First-principles data

compound & space group & system & functional & calculated lowest direct band-gap energy E$_{dir}$ [eV] & experiment \\
\hline
YTaO4 & Cmc21 & +1.5% uniaxial strain along [001] & TASK & 4.873 & unstrained YTaO4 (C2/c): band gap = 5.0 eV (transmittance) \\
Cd$_3$Hg$_5$O$_8$ & P1 & at a pressure of 6 GPa & GW (G₀W₀@r2SCAN) & 1.446 & - \\
K$_4$Na$_2$PBi & P-6m2 & keeping the K$_4$Na$_2$AsBi lattice & mTASK & 2.474 & - \\
Sc2In3Ga2N7 & I4mm & at 2 GPa & hybrid DFT (HSE06) & 1.670 & - \\
BaPbSn$_2$O$_6$ & R32 & - & hybrid DFT (HSE06) & 3.257 & - \\
C$_3$H$_5$N$_3$O$_8$ & Cmc2$_1$ & at a pressure of 4 GPa & HSE06+D3(BJ) & 5.528 & - \\
Cs3BiAs6Se12 & P-3 & - & PBEsol+D3(BJ) & 1.649 & - \\
Al$_4$B$_3$P$_7$ & Imm2 & - & DFT (r2SCAN) & 1.178 & - \\
MgHg$_2$S$_3$ & Cc & uniaxial [010] strain of -2.4% & mBJ & 1.767 & - \\
Sn2Sc2Te5 & P-3m1 & - & vdW-DF2 & 0.829 & - \\
InAsS & C2/m & - & M08-SO & 3.912 & - \\
Al$_5$As$_4$Sb & Imm2 & under biaxial strain of +3.6% in the (001) plane, other dimensions fixed & vdW-DF-cx & 1.122 & - \\
sulvanite copper niobium sulfide & P-43m & - & optB88-vdW & 2.124 & - \\
PbSrPBr & R3m & uniaxial [1-100] strain of +1.5% & rVV10 & 1.382 & - \\
CdAlBr5 & Immm & - & hybrid DFT (HSE06) & 1.346 & - \\
SiGe & P-6m2 & - & hybrid DFT (HSE06) & 1.178 & - \\